## Mn5Ge [P-62m]
MACE-MPA-0 (machine-learned potential) results
incompressibility: 140 GPa

## AlPSSn [#156]
HSE06+D3 results
incompressibility: 29 GPa

## NbS2 [#194], starting from the P63/mmc structure
HSE06+D3(BJ) results
incompressibility: 64 GPa
experiment: NbS2 (3-layer polytype, R3m): bulk modulus = 57 GPa (powder X-ray diffraction in a diamond anvil cell to 14 GPa)

## CsZnP [P-6m2]
DFT-LDA results
incompressibility: 44 GPa

## ordered In0.2Al0.8P0.8Sb0.2 [#44], in the InAl4P4As lattice
r2SCAN meta-GGA results
incompressibility: 96 GPa

## N6SiW5 [#156]
r2SCAN meta-GGA results
incompressibility: 310 GPa

## ClK2N2 [#12]
PET-OMAD-S (machine-learned potential) results
incompressibility: 18 GPa

## STe2Zn3 [#1]
PET-OMat-S (machine-learned potential) results
incompressibility: 51 GPa

## Ga2La3RuZn3 [#189]
DFT (PBEsol) results
incompressibility: 63 GPa

## CdPbSe4Sn2 [#65]
vdW-DF-cx results
incompressibility: 59 GPa

## ZrMn6GaSn5 [P-6m2], on the lattice of ZrMn6GaPb5
DFT (PBEsol) results
incompressibility: 87 GPa

## Ge5Si2Sn7 [#8]
PET-MAD-S 1.6 (machine-learned potential) results
incompressibility: 51 GPa

## AgCo3Cu2 [#156]
MACE-MPA-0 (machine-learned potential) results
incompressibility: 143 GPa

## Ge3Mo4W [#140]
PET-MAD-S 1.6 (machine-learned potential) results
incompressibility: 202 GPa

## CuInSb [#216]
r2SCAN meta-GGA results
incompressibility: 73 GPa

## AgAlInLiS4 [#82]
PET-OMat-S (machine-learned potential) results
incompressibility: 47 GPa

## 9R-SZn [#160]
Stillinger-Weber (force field) results
incompressibility: 80 GPa
experiment: SZn (sphalerite, F-43m): bulk modulus = 76.9 GPa

## C2Fe3 [#63]
DFT (PBEsol) results
incompressibility: 303 GPa

## MgTi3Ni4 [R-3m]
r2SCAN meta-GGA results
incompressibility: 145 GPa

## Mn5Ni2Pt [#139]
PET-OMat-S (machine-learned potential) results
incompressibility: 166 GPa

## GeTe2 [Pa-3]
r2SCAN meta-GGA results
incompressibility: 37 GPa

## C6H4BClF3PO2 [#15]
rVV10 results
incompressibility: 8 GPa

## BiCl6CsGe [#149]
HSE06 hybrid DFT results
incompressibility: 12 GPa

## Ta2V [#139]
HSE12 results
incompressibility: 203 GPa

## Ca2Cl6Pb [#163]
PET-OMAD-S+D3(BJ) (machine-learned potential) results
incompressibility: 21 GPa

## MnO8PbSb2 [#65]
r2SCAN meta-GGA results
incompressibility: 147 GPa

## LuZr4In [Cmmm]
DFT (PBEsol) results
incompressibility: 83 GPa

## B2Co3Zn2 [#65], in the Co3Al2B2 lattice
MACE-MPA-0 (machine-learned potential) results
incompressibility: 215 GPa

## ordered Hg0.25Mg0.75S [#160]
DFT (PBEsol) results
incompressibility: 59 GPa

## CCr2N3Zr2 [#44]
SevenNet-l3i5 (machine-learned potential) results
incompressibility: 207 GPa

## F2HK [#12], in the TlHF2 lattice
DFT-LDA results
incompressibility: 16 GPa
experiment: unstrained F2HK (I4/mcm): bulk modulus = 25.1 GPa (powder)

## Na3P [#221]
MACE-MPA-0 (machine-learned potential) results
incompressibility: 14 GPa
experiment: Na3P (hexagonal Na3As-type, P63/mmc): bulk modulus = 26.5 GPa (powder, 300 K, XRD pressure-volume data)